Formula	Space group	Case	Method	Remark	Result	observed
orthorhombic Al₃Pd₂RhY₂La	Amm2	-1.5% uniaxial deformation along [001]	OFR2	-	electronic density of states near the Fermi level (within about 0.2 eV) 0.674 states/eV per atom	-
B-Ta₂O₅	C2/c	+0.75% uniaxial deformation along [100]	GW (G0W0@r2SCAN)	-	calculated E_g 4.6 eV	unstrained Ta2O5 (phase not stated): band gap 4.0 eV
thortveitite-type In₂Ge₂O₇	-	-	HSE06 hybrid DFT	-	atomic volume 13 Å3/atom	volume 12.54 Å³/atom (diffraction)
Zr8Mo	I4/mmm	-	BEEF-vdW	doubtful: it includes the strain energy of another functional's geometry	ΔE_f 0.1 eV per atom	-
monoclinic ordered Zr₂FePtSb₀.₅As₁.₅	C2	-1.5% equibiaxial strain in (100)	vdW-DF3-opt2	-	calculated E_g 0.9 eV	-
trigonal TePCl	P3m1	-	PBEsol+D3	-	bulk modulus K 44 GPa	-
triclinic ordered AuAl₀.₅Ga₀.₅S₀.₅Se₁.₅	P1	-	GW (G0W0@r2SCAN)	-	calculated E_g 2.3 eV	-
orthorhombic Ba₃GeAlSn₂	Imm2	-3% uniaxial deformation along [100]	HSE06 hybrid DFT	-	calculated E_g 0.0 eV	-